Calculated properties

TiNiSi (space group P63mc) by PBEsol (remark: without LO-TO splitting) -> ω_max(Γ) 390 cm⁻¹
FeRu3Ga12 (space group Amm2), +3.6% biaxial strain in the (001) plane by PBEsol (remark: without LO-TO splitting) -> ω_max(Γ) 341 cm⁻¹
Ti5MoN6 (space group P-62m) by PBEsol (remark: without LO-TO splitting) -> ω_max(Γ) 645 cm⁻¹
ScAgSi (space group P-6m2) by MACE-MPA-0 (machine-learned potential) (remark: without LO-TO splitting) -> ω_max(Γ) 303 cm⁻¹
SO2 (space group Fdd2) by PBEsol (remark: without LO-TO splitting) -> ω_max(Γ) 1235 cm⁻¹ [lab value: SO2 (Aea2): highest zone-centre phonon 1322 cm⁻¹ (infrared absorption)]
CsAcO2 (space group P6_3/mmc) by PBEsol (remark: without LO-TO splitting) -> ω_max(Γ) 393 cm⁻¹
VNi (space group P2_1/m), +1.6% uniaxial strain along [010], other dimensions held by MEAM (force field) (remark: without LO-TO splitting) -> ω_max(Γ) 340 cm⁻¹
CdGeAsSb (space group Cc) by r2SCAN (remark: without LO-TO splitting) -> ω_max(Γ) 251 cm⁻¹
CoNi2RhAl4 (space group Pmmm) by PBEsol (remark: without LO-TO splitting) -> ω_max(Γ) 414 cm⁻¹
RuSi4P4 (space group P1) by PBEsol (remark: without LO-TO splitting) -> ω_max(Γ) 513 cm⁻¹
Sc2RuAl (space group Fm-3m) by PET-OMAD-S (machine-learned potential) (remark: without LO-TO splitting) -> ω_max(Γ) 316 cm⁻¹
GaSc3N3As (space group P3m1) by r2SCAN (remark: without LO-TO splitting) -> ω_max(Γ) 640 cm⁻¹
Pb2ZnI6 (space group P-31m) by r²SCAN+D3(BJ) (remark: without LO-TO splitting) -> ω_max(Γ) 126 cm⁻¹
K2LiGaF6 (space group Fm-3m) by r2SCAN (remark: without LO-TO splitting) -> ω_max(Γ) 542 cm⁻¹
CaPdPtGe2 (space group I-4m2) by PET-OMAD-S (machine-learned potential) (remark: without LO-TO splitting) -> ω_max(Γ) 246 cm⁻¹
Pd3Zn (space group Pm-3m), +1.5% biaxial strain in the (001) plane by WC (remark: without LO-TO splitting) -> ω_max(Γ) 227 cm⁻¹
Ni2B (space group I4/mcm), -1.2% uniaxial strain along [001] by PET-OMAD-S (machine-learned potential) (remark: without LO-TO splitting) -> ω_max(Γ) 495 cm⁻¹
Na2SrPbI6 (space group R3) by r2SCAN (remark: without LO-TO splitting) -> ω_max(Γ) 140 cm⁻¹
Cd3PClI2 (space group Pm) by HSE06 (remark: without LO-TO splitting) -> ω_max(Γ) 338 cm⁻¹
ReB2 (space group R-3m), -0.8% biaxial strain in the (10-10) plane by PBEsol (remark: without LO-TO splitting) -> ω_max(Γ) 901 cm⁻¹
AuCu2VSe4 (space group P-42m) by HISS+SOC (remark: without LO-TO splitting) -> ω_max(Γ) 353 cm⁻¹
Ca2Nb2O7 (space group C2/m) by PBEsol (remark: without LO-TO splitting) -> ω_max(Γ) 865 cm⁻¹
BaLiIn3 (space group I-4m2), on the lattice of BaZnIn3 by HSE06 (remark: without LO-TO splitting) -> ω_max(Γ) 294 cm⁻¹
O (space group Cmcm) by rVV10 (remark: without LO-TO splitting) -> ω_max(Γ) 1512 cm⁻¹